{"compound": "low cristobalite (SiO2)", "system": "(001) surface, 7.0 Å thick layer", "method": "r²SCAN+D3(BJ)", "remark": "doubtful: it includes the strain energy of another functional's geometry", "surface energy σ [J m⁻²]": 2.27, "lab value": "SiO2 (phase not stated): mean surface energy 0.2577 J/m² (powder, filler surface in air, sum of dispersion and polar components, gravimetric wetting measurement)"}
{"compound": "Si4Sn3Ge", "space_group": "P-43m", "method": "PET-OMat-S (machine-learned potential)", "polycrystalline longitudinal sound velocity [km/s]": 4.988, "shear sound speed (polycrystalline) [km/s]": 2.963, "Debye temperature from elastic wave velocities [K]": 328.1}
{"compound": "In5AlAs6", "space_group": "P1", "system": "magnesium on the indium site (site 2 of 5), on 1 of 20 sublattice sites", "method": "r²SCAN+rVV10", "remark": "doubtful: it includes the strain energy of another functional's geometry", "energy of substitution [eV]": 0.07}
{"compound": "HfZrSn2S8", "space_group": "C2/m", "method": "PW91", "reciprocal of the direction-averaged inverse hole effective mass [m₀]": 0.690}
{"compound": "Ti4C3", "space_group": "R-3m", "system": "cadmium on the titanium site (site 2 of 2), on 1 of 16 sublattice sites", "method": "GGA-PBEsol", "lattice constant a [Å]": 3.527, "c-axis length [Å]": 24.40, "doped-site bond distance d_avg, averaged over the 4 nearest neighbours [Å]": 2.348, "volumetric strain based on volume per atom [%]": 1.387}
{"compound": "Co", "system": "(111) film, about 8 Å thick, with Au for the outermost Co", "method": "GGA-PBEsol", "work function [eV]": 5.09}
{"compound": "chalcopyrite CuInS2", "space_group": "I-42d", "system": "(110) surface, 5.8 Å film", "method": "GGA-PBEsol", "calculated electronic band gap [eV]": 0.87, "lab value": "bulk CuInS2 (chalcopyrite, I-42d): band gap 1.55 eV (single crystal, 4.2 K, photoluminescence)"}
{"compound": "(010) CdZnSb3I surface", "space_group": "Cc", "system": "5.0 Å thick layer", "method": "LDA", "average nearest-neighbor distance [Å]": 2.668, "slab thickness between the outermost nuclei [Å]": 3.242, "minimum distance between any two atoms [Å]": 2.544}